{"compound": "CsHF", "space_group": "C2/m", "system": "Cl substituting for F, 1 in 8", "method": "SCAN+rVV10", "remark": "doubtful: it includes the strain energy of another functional's geometry", "substitution energy [eV]": 1.60}
{"compound": "barium zirconium oxide Ba₂Zr₃O₈", "space_group": "#12", "system": "(110) facet, film thickness 5.7 Å", "method": "HSEsol", "ionization potential [eV]": 6.00}
{"compound": "intermetallic LuIrSn", "space_group": "#189", "system": "(101̄0) facet, film thickness 12.9 Å", "method": "HSE", "work function [eV]": 3.84}
{"compound": "potassium scandium tantalum oxide K₃ScTa₂O₉", "space_group": "#164", "system": "tungsten substitutional on tantalum (W_Ta), 16.7% W substitution", "method": "LDA", "density of states within about 0.4 eV of the Fermi level [states/eV per atom]": 0.483}
{"compound": "zinc molybdenum oxide Zn₂Mo₃O₈", "space_group": "#186", "method": "GGA-PBEsol", "remark": "doubtful: this method may have relaxed the cell to another structure than the given one", "computed widest gap near the Fermi level [eV]": 0.664, "computed gap between filled and empty levels [eV]": 0.664, "measured": "band gap 1.75 eV (polar hexagonal A2Mo3O8 (kamiokite type), single crystal, optical transmittance)"}
{"compound": "perovskite YTiO₃", "space_group": "#62", "method": "GAM", "largest spin moment on one atom [μB]": 0.855, "measured": "ordered moment 0.753 μB (for Ti, 2 K, neutron powder diffraction)"}
{"compound": "ilmenite CdSnO3", "space_group": "R-3", "system": "Ag substituting for Sn, 25% Ag", "method": "r²SCAN", "net spin moment of the cell [μB]": 1, "largest spin moment on one atom [μB]": 0.301}
{"compound": "ZrSSe", "space_group": "#10", "system": "2D sheet, 3-layer", "method": "rVV10", "hole mass (harmonic mean over directions) [m_e]": 0.199}
{"compound": "tungsten phosphide W₂P₃", "space_group": "#12", "system": "neutral oxygen interstitial (Oᵢ), supercell size: 30 atoms", "method": "r²SCAN", "density of states within about 0.4 eV of the Fermi level [states/eV per atom]": 0.343}
{"compound": "ordered Zn₀.₁₂₅Hg₀.₈₇₅Se₀.₅Te₀.₅", "space_group": "#156", "method": "MS1", "remark": "doubtful: it includes the strain energy of another functional's geometry", "formation energy [eV/atom]": -0.24}
{"compound": "Zn₇S₂Te₅", "space_group": "#160", "system": "neutral vacancy on the sulfur sublattice (V_S) (site 2 of 2), 42-atom simulation cell, with respect to the elemental phases", "method": "HSE", "formation energy [eV]": 3.62}
{"compound": "PdIn", "space_group": "Pm-3m", "method": "SevenNet-l3i5 (machine-learned potential)", "volume [Å³/atom]": 18.1}
{"compound": "intermetallic CoCu₃", "space_group": "#12", "system": "(010) facet, film thickness 6.1 Å", "method": "MACE-MPA-0 (machine-learned potential)", "surface energy [J/m2]": 1.67}
{"compound": "ordered AgSbSe₂.₅S₀.₅", "space_group": "#8", "method": "HSE", "computed band gap [eV]": 0.00}
{"compound": "Ca2Pt4Al3Si", "space_group": "P-4m2", "system": "Sn substituting for Al (5-fold site), 1 in 12", "method": "r2SCAN+D3(BJ)-ATM", "substitution energy [eV]": 0.90}
{"compound": "ordered Rb₂MgI₀.₅Cl₀.₅Br₃", "space_group": "#12", "method": "GGA-PBEsol", "electron effective mass [m_e]": 0.35}